Calculated properties

Q: What does r2SCAN give for Au3PS4 in I-42m?
A: The volume is 21.0 Å³/atom.

Measurements on IrPb (P63/mmc) find a volume of 19.21 Å³/atom (diffraction).
Task: estimate the SOGGA result for IrPb in Cmcm, orthorhombic.
Answer: volume 20.5 Å³/atom